DFT results

Compound  Symmetry  System  Method  Remark  Result  measured
Mn5Ni  Amm2, No. 38  +3% uniaxial strain along [010]  BEEF-vdW  -  DOS near EF (about ±0.2 eV) 1.366 states/eV per atom  -
CsMnBr3  P63/mmc  +2% biaxial strain in the (0001) plane  HISS  not the ground state  me* 1.01 m_0  -
tetragonal dimolybdenum nitride  -  -  PET-OMat-S (machine-learned potential)  -  E_f -0.28 eV atom⁻¹  formation enthalpy = -81.9 kJ/mol, or -0.283 eV per atom (at 298 K, by combustion calorimetry)
Ru9Ni  P-6m2, No. 187  -  WC  -  DOS near EF (about ±0.2 eV) 0.917 states/eV per atom  -
TaSi3C4  Amm2  -  GFN1-xTB (tight binding)  -  theoretical energy gap 0.00 eV  -
ilmenite-type zinc metastannate  R-3, No. 148  +2.25% shear strain between [11-20] and [0001]  r2SCAN  -  median of the optical transition energies 9.115 eV; strain-induced change in total energy 0.573 meV atom⁻¹; shear stress component 0.692 GPa  -
MnFe2PdPt2  P4mm, No. 99  -  r2SCAN  not the ground state  DOS near EF (about ±0.2 eV) 0.578 states/eV per atom; degree of spin polarisation around EF -55.89 %; isotropic shear modulus μ (Hill approximation) 79.09 GPa; Hill-averaged Young's modulus 208.2 GPa; elastic stiffness constant C11 315.6 GPa; elastic stiffness constant C12 88.95 GPa  -
ordered Mg0.25Cd0.75Te  I-42m, No. 121  -0.75% biaxial strain in the (110) plane  PBEsol  -  theoretical energy gap 1.06 eV  -
CoNi3Cu3  I4mm, No. 107  -  N12  -  magnetic moment 0.39 μB per atom  -
Mo3WO12  Cm  +1% biaxial strain in the (001) plane  evGW@r2SCAN  -  theoretical minimum direct energy gap 3.912 eV  -
RhPd3  Pmmn  -  PBEsol  doubtful  mean nearest-neighbour distance 2.712 Å; lattice constant c 4.725 Å  -
Co3Ni5B8  Cm, No. 8  -  PBEsol  -  E_f -0.36 eV atom⁻¹  -
Ta5Nb4  Fmmm  -  r2SCAN+SOC  doubtful: it includes the strain energy of another functional's geometry  E_f 0.00 eV atom⁻¹  -
ZrSn2S4Se2  C2/m, No. 12  +3% biaxial strain in the (001) plane, other dimensions held  optB88-vdW  -  strain-induced change in total energy 17.18 meV atom⁻¹; average in-plane stress (tensile positive) 3.367 GPa  -
Cs2PbTe2  Ibam  +2.4% biaxial strain in the (001) plane, other dimensions held  PBEsol  doubtful  me* 1.26 m_0  -
H2CdF4  C2/m, No. 12  at 7.5 GPa  r2SCAN  -  me* 0.49 m_0  -
Ca2PdAu3In2  P3m1, No. 156  +2% biaxial strain in the (0001) plane, other dimensions held  HSE06  -  DOS near EF (about ±0.2 eV) 0.374 states/eV per atom  -
ordered Ga0.25Al0.75P0.75Sb0.25  R3m, No. 160  -  r2SCAN  -  E_f -0.52 eV atom⁻¹  -
Cu2TeSe6  P-31m  on the lattice of Pd2TeSe6  HSE06  doubtful  DOS near EF (about ±0.2 eV) 0.536 states/eV per atom  -
MnAu6Ag2  C2/m, No. 12  -  PBEsol  -  DOS near EF (about ±0.2 eV) 0.302 states/eV per atom; degree of spin polarisation around EF -4.92 %; largest local magnetic moment (spin contribution) 4.073 Bohr magnetons  -
silane  I-43m, No. 217  -0.8% biaxial strain in the (111) plane  HSE06+BSE  -  lowest direct exciton binding energy 1.904 eV; excitation energy of the lowest-lying bright excitonic state 6.407 eV; real part of the complex refractive index at 589 nm with excitonic effects 1.726  -
VCuO2  P63/mmc, No. 194  -  TM  -  DOS near EF (about ±0.2 eV) 0.473 states/eV per atom; degree of spin polarisation around EF 21.57 %; largest local magnetic moment (spin contribution) 0.398 Bohr magnetons  -
ordered Hg0.375Mg0.625S0.875Se0.125  P3m1, No. 156  -  LDA  -  theoretical minimum direct energy gap 0.562 eV  -
RhCo2Ir9  P4/mmm, No. 123  -  PBEsol  -  volume per atom 13.4 Å^3/atom  -